* AgHf (Pmma): r2SCAN meta-GGA density 12.36 g/cm³, mean distance to the nearest neighbour 2.927 Å, lattice constant a 4.954 Å, lattice constant c 5.187 Å, mean distance from the Ag site to its 12 nearest neighbours 3.006 Å
* CSn7 (Amm2): r2SCAN meta-GGA density of states within about 0.2 eV of the Fermi level 0.267 states/eV per atom
* AuC4K3N4 (R3c): r2SCAN meta-GGA (remark: doubtful: two programs disagree under PBEsol) lattice constant c 17.06 Å
* LaSSeY (Cm): HSE06 hybrid DFT volume 24 Å³ per atom
* monoclinic Ga2S3 (Cc), at 4 GPa: DFT-LDA volume 19 Å³ per atom [experimental value: Ga2S3 (Cc) at ambient pressure: volume 21.34 Å³/atom (294 K, diffraction)]
* Hg3MgTe5Zn (R3m), +2.4% axial strain in the [11-20] direction: DFT (PBEsol) lowest optical phonon at the zone centre (negative if imaginary) 16.67 cm⁻¹
* NbSiTa (Fmmm): DFT-LDA density of states within about 0.2 eV of the Fermi level 0.629 states/eV per atom
* AgLaMg5 (P4/mmm): HSEsol volume 25 Å³ per atom